DFT results

SrPt3Al4 (space group P4/mmm), no spin by DFT-r2SCAN → cell volume per atom 18.8 Å^3/atom
MoVFeO7 (space group P-1) by DFT-PBE → cell volume per atom 14.8 Å^3/atom; vs expt.: volume 14.30 Å³/atom (153 K, diffraction)
Ag3AsI6 (space group R3) by DFT-HSE06 → calculated lowest direct bandgap 2.31 eV
NiNaCs2F6 (space group C2/m) by r2SCAN+U → largest site-resolved magnetic moment 0.92 μ_B, saturation magnetic polarisation Js 0.07 T
Li2OsNbO6 (space group R-3) by DFT-r2SCAN → mass density 5.97 g/cm³, energy relative to the most stable decomposition products 48 meV per atom, E_coh 5.58 eV/atom
CrBaSe2 (space group Cmcm) by DFT-PBE → magnetic moment per atom 0.00 Bohr magnetons per atom
OsAc2LiO6 (space group P21/c) by DFT-r2SCAN → mass density 9.64 g/cm³, energy relative to the most stable decomposition products -79 meV per atom, E_coh 6.10 eV/atom
3R-zirconium(II) chloride (space group R3m) by r2SCAN+D3 → cell volume per atom 21.4 Å^3/atom; vs expt.: volume 21.33 Å³/atom (diffraction)
FeReB (space group Pnma) by DFT-PBE → shear modulus 160 GPa, tensile modulus 416 GPa
Ba2BN2Br (space group R-3m) by DFT-r2SCAN → cell volume per atom 25.5 Å^3/atom
M-neodymium orthoniobate by DFT-HSE06 (remark: 4f levels left out) → calculated lowest direct bandgap 5.46 eV
ScVO(BO3) (space group Pnma) by DFT-r2SCAN → calculated band gap 1.41 eV
YbLuGa4 (space group Pmmn) by DFT-r2SCAN → ΔHf -0.63 eV/atom
K2OsSnH6 (space group Fm-3m) by DFT-r2SCAN → mass density 5.12 g/cm³, energy relative to the most stable decomposition products 254 meV per atom, E_coh 2.72 eV/atom
Zr2Ti2O7 (space group P-1) by DFT-r2SCAN → calculated band gap 0.56 eV
SiH5F3 (space group P1) by r2SCAN+D3 → magnetic moment per atom 0.00 Bohr magnetons per atom